Benchmark for SmRuGe (Pnma)

Volume. Calculations give 19.26 Å³/atom with r²SCAN. Experiment gives 19.11 Å³/atom (diffraction).